| Compound | Symmetry | System | experiment | Theory | V/N [Å3/atom] |
|---|---|---|---|---|---|
| hcp Ti | - | (10-10) biaxial strain, ε = +1% | unstrained Ti (P63/mmc): volume 17.64 Å³/atom (diffraction) | PET-OMAD-S (machine-learned potential) | 16.9 |
| Mg<sub>2</sub>BeZnSe<sub>4</sub> | I-42m, #121 | - | - | mBEEF | 22.9 |
| Ag<sub>5</sub>Ge | C2/m, #12 | - | - | BLYP | 19.0 |
| PtSb<sub>2</sub> | Pnnm, #58 | - | PtSb2 (Pa-3): volume 22.28 Å³/atom (diffraction) | DFT-HSE06 | 23.4 |
| KBa<sub>2</sub>BiO | P4/mmm, #123 | - | - | DFT-r2SCAN | 31.5 |
| Mg<sub>3</sub>Hg<sub>2</sub>ZnTe<sub>6</sub> | P3m1, #156 | - | - | DFT-r2SCAN | 33.5 |
| YPt5As | P4/mmm | - | - | DFT-PBEsol | 16.7 |
| K<sub>4</sub>ZnSb<sub>2</sub> | R-3m, #166 | - | - | DFT-r2SCAN | 42.8 |
| Ru<sub>4</sub>Al<sub>3</sub>Si | Pmmm, #47 | - | - | HISS+SOC | 12.7 |
| ScZr<sub>4</sub>Mg | Cmmm, #65 | - | - | DFT-r2SCAN | 23.4 |
| KHO | P2<sub>1</sub>, #4 | - | KHO (P21/c): volume 14.04 Å³/atom (diffraction) | SevenNet-0 (machine-learned potential) | 14.3 |
| K<sub>2</sub>BiO<sub>3</sub>F | I4mm, #107 | - | - | DFT-PBEsol | 16.8 |
| NaScTe<sub>2</sub> | P-3m1, #164 | - | - | DFT (LDA) | 27.1 |
| Pd | Fm-3m, #225 | uniaxial strain ∥ [110]: +1.2% | unstrained Pd (Fm-3m): volume 14.71 Å³/atom (diffraction) | GFN1-xTB (tight binding) | 15.8 |
| Sc<sub>2</sub>GaAlN<sub>4</sub> | P4/mmm, #123 | at 4.5 GPa | - | PET-OMAD-S+D3(BJ) (machine-learned potential) | 9.7 |
| CsLuScF<sub>7</sub> | Amm2, #38 | - | - | DFT-r2SCAN | 15.9 |